| Crystal | Symmetry | Theory | Remark | Enthalpy of formation [eV per atom] | lab value |
|---|---|---|---|---|---|
| HfTaCN | P3m1, trigonal | PET-OMat-S (machine-learned potential) | - | -1.12 | - |
| W2AgPt | Pmm2, orthorhombic | PET-OMAD-S (machine-learned potential) | - | 0.23 | - |
| AlB2-type scandium diboride | - | PBE | - | -0.85 | formation enthalpy -307 kJ/mol (298 K, solute-solvent drop calorimetry) |
| Ni3S2 | R32 | PBE | - | -0.38 | formation enthalpy -47.5 kcal/mol, or -0.412 eV/atom (298 K, H2-H2S equilibrium) |
| half-Heusler TiCoAs | - | LDA | - | -0.97 | - |
| barium monosilicide | Cmcm, orthorhombic | RPBE | - | -0.52 | formation enthalpy -100 kJ/mol (give or take 0.03, by Knudsen effusion) |
| LiMgN | F-43m | PET-OMAD-S (machine-learned potential) | - | -0.72 | - |
| Ti2CuAl | P4/mmm, tetragonal | vdW-DF | - | -0.25 | - |
| CaMg2Bi2 | P-3m1, trigonal | LDA | - | -0.62 | - |
| strontium digermanide | P6/mmm, hexagonal | RPBE | - | -0.41 | - |
| ScGaAl2N4 | P4mm, tetragonal | SevenNet-l3i5+D3(BJ) (machine-learned potential) | - | -1.20 | - |
| InAl2P2N | P3m1, trigonal | PET-OMAD-S (machine-learned potential) | - | -0.43 | - |
| Ti2AlC MAX phase | P63/mmc | BLYP | - | -0.81 | - |
| AgCuTi2 | P3m1, trigonal | PBE | doubtful: it includes the strain energy of another functional's geometry | 0.09 | - |
| C40 niobium disilicide | - | PBEsol | - | -0.67 | formation enthalpy -138.1 kJ/mol (hexagonal, 298 K) |
| BAlNP | Pmm2, orthorhombic | rSCAN | - | -0.43 | - |